Calculated properties

Formula; Symmetry; Case; Method; Remark; top zone-centre optical mode [cm⁻¹]; expt.
SnSiO4; P21; -; rigid-ion Morse (force field); "doubtful: it relaxed to a cell whose proportions differ from the given one's by over 8%; without LO-TO splitting"; 1018; -
ZrSi2N4; R3m; +2.4% isotropic strain within the (0001) plane; DFT (PBEsol); without LO-TO splitting; 921; -
CoPdCuIn; F-43m; -; PET-OMat-S (machine-learned potential); without LO-TO splitting; 194; -
rock-salt TiN; Fm-3m; -; PET-OMAD-S (machine-learned potential); without LO-TO splitting; 533; -
Ba2CaNb3O9; Cmmm; -; MACE-MPA-0 (machine-learned potential); without LO-TO splitting; 573; -
Nb2WTiO8; Pmmm; -; PET-OMat-S (machine-learned potential); without LO-TO splitting; 678; -
Ga5As4Sb; I-4m2; -; PET-OMAD-S (machine-learned potential); without LO-TO splitting; 260; -
rutile (TiO2); -; +2.25% isotropic strain within the (001) plane; DFT (PBE); without LO-TO splitting; 732; unstrained TiO2 (rutile, P42/mnm): highest zone-centre phonon = 826 cm⁻¹ (Raman)
CrIr3; Pm-3m; -; r2SCAN meta-GGA; without LO-TO splitting; 193; -
VCr2Sn; Ama2; -; MACE-MPA-0 (machine-learned potential); without LO-TO splitting; 234; -
CsTlCl2; P-3m1; -; DFT (PBE); without LO-TO splitting; 140; -
RuPdZnPb; P4mm; -1.6% isotropic strain within the (001) plane; PET-MAD-S 1.6 (machine-learned potential); without LO-TO splitting; 192; -
TaN; P6_3/mmc; -; PET-MAD-S 1.6 (machine-learned potential); without LO-TO splitting; 673; -
NaCl-type LaN; -; -; PET-OMAD-S (machine-learned potential); without LO-TO splitting; 77; -
HfSiO4; F-43m; -; DFT (PBEsol); without LO-TO splitting; 1071; HfSiO4 (I41/amd): highest zone-centre phonon = 1018 cm⁻¹ (Raman spectroscopy)
Pb6SnSe7; I4/mmm; -; MACE-MPA-0 (machine-learned potential); without LO-TO splitting; 156; -